## O3SrTi in Imma
PBE results
electron effective mass: 0.61 mₑ
measured: O3SrTi (Pm-3m): electron mass 1.5 mₑ (a cyclotron mass, at a low temperature, by quantum oscillations, on electron-doped single crystals)

## CaO6Sn2Sr in Fm-3m, at 7.5 gigapascals
r2SCAN results
computed smallest direct gap: 2.928 eV

## AlGaIn2O6 in R3
GW (G0W0@PBE) results
computed band gap: 3.39 eV

## LiNaNbO6Ta in R3, biaxially strained by +2% in the (10-10) plane, cell otherwise fixed
PBE results
computed smallest direct gap: 3.140 eV

## InGaSb2 in Cm
MACE-MPA-0 (machine-learned potential) results
formation energy: -0.14 eV atom⁻¹

## Cl3N3Ni2Sc2 in P-6m2
LDA results
net magnetic moment μ: 0.20 μB per atom

## Na5AgF6 in P2/m
PET-MAD-S 1.6 (machine-learned potential) results
remark: without LO-TO splitting
highest optical phonon frequency at Γ: 367 cm⁻¹

## HfSc in Cmmm
PBE results
computed band gap: 0.00 eV

## Pb2ZrTiO6 in Fm-3m
AM05 results
remark: doubtful
electron effective mass: 0.69 mₑ

## In3PSb2 in P3m1
PBEsol results
Debye temperature from elastic constants: 212.3 K

## Co3Ge2Pt2Si3 in P3m1
PBEsol results
density: 8.908 g/cm^3
avg. NN distance rNN: 2.353 Å
cell parameter a: 3.587 Å
lattice parameter c: 13.32 Å
average distance from the Co site to its first coordination shell: 2.447 Å

## AlLaMgO4 in I4mm
r2SCAN results
computed band gap: 3.18 eV

## Pb2HfZrO6 in I4mm
MACE-MPA-0+D3(BJ) (machine-learned potential) results
formation energy: -2.71 eV atom⁻¹

## GeO2Pb in P4/nmm
LDA results
volume per atom: 15.9 Å3/atom

## Ruddlesden-Popper Ba2O4Sn in I4/mmm, (001)-plane biaxial strain: -2.4%
PBE results
remark: without LO-TO splitting
highest optical phonon frequency at Γ: 646 cm⁻¹

## ordered Mg0.6Zn0.4S in Immm, -3% strain along the [010] axis, no transverse cell relaxation
HSE06@PBE results
computed smallest direct gap: 2.239 eV